Computed values

crystal & symmetry & system & method & remark & result & experiment \\
\hline
Y3PdZn3Si2 & P-62m & - & r²SCAN & - & ρ 6.015 g cm⁻³; average nearest-neighbor distance 2.731 angstrom; unit-cell parameter a 6.875 angstrom; c lattice constant 4.218 angstrom; average distance from the Pd site to its 9 nearest neighbors 2.740 angstrom & - \\
Zr$_2$ZnN & R$\bar{3}$m & - & PBEsol & - & formation energy -1.1 eV atom⁻¹ & - \\
Be$_2$RuH$_6$ & Fm$\bar{3}$m & - & r2SCAN+D3(BJ) & - & lowest zone-center optical phonon frequency (negative if imaginary) -757.8 cm^-1; mean clamped-ion dielectric constant 6.956; n$_∞$ (orientational average) 2.637; n$_e$ − n$_o$ 0.000 & - \\
Zr$_6$IrPd & I4/mmm & - & PBEsol & without LO-TO splitting & highest optical phonon frequency at Γ 211 cm^-1 & - \\
HfZrGe$_2$Sb$_2$ & Imma & - & r²SCAN & - & volume 21 Å³ per atom & - \\
Cs2AuAs & Cmcm & - & PBEsol & - & harmonic mean of the directional hole effective masses 0.806 m_e; Voigt–Reuss–Hill shear modulus 6.06 GPa; VRH-averaged elastic modulus E 16.31 GPa; Poisson's ratio (Hill) 0.346; polycrystalline P-wave velocity 2.009 km/s & - \\
AlInS$_2$ & R$\bar{3}$m & - & LDA & - & density of states N(E) averaged over approximately E$_F$ ± 0.2 eV 0.096 states/eV per atom & - \\
CuAlO2 & Pna21 & - & r²SCAN & doubtful & mean clamped-ion dielectric constant 4.199; n$_∞$ (orientational average) 2.049 & CuAlO2 (R-3m): electronic permittivity 5.1 (single crystal, in the basal plane, fit to refractive-index dispersion from interference fringes) \\
InTaO4 & C2/m & +0.75% uniaxial strain along [010] & PBEsol & - & static relative permittivity 16 & - \\
Ta$_2$Sn$_2$S$_7$Se & P3m1 & - & r2SCAN+SOC & doubtful: it includes the strain energy of another functional's geometry & formation energy -0.8 eV atom⁻¹ & - \\
Y$_2$SSeH$_2$ & P$\bar{3}$m1 & - & MACE-MPA-0+D3(BJ) (machine-learned potential) & - & formation energy -1.6 eV atom⁻¹ & - \\
Al2B3N5 & Imm2 & - & HSE06 & - & theoretical band gap 4.5 eV & - \\
YHgO$_6$I & P312 & cell parameters taken from AcHgO$_6$I & MS1 & - & theoretical band gap 1.3 eV & - \\
GaB2NAs2 & P3m1 & at 3 GPa & PBEsol & - & volume 13 Å³ per atom & - \\
Cu2InGaS4 & I-4 & - & r²SCAN & - & unit-cell parameter a 5.416 angstrom; c lattice constant 10.84 angstrom; ρ 4.595 g cm⁻³; average nearest-neighbor distance 2.323 angstrom & - \\
Cs$_2$H$_2$FBr$_3$ & Fmm2 & cell parameters taken from Cs$_2$H$_2$FCl$_3$ & PET-MAD-S 1.6+D3(BJ) (machine-learned potential) & without LO-TO splitting & highest optical phonon frequency at Γ 2941 cm^-1 & - \\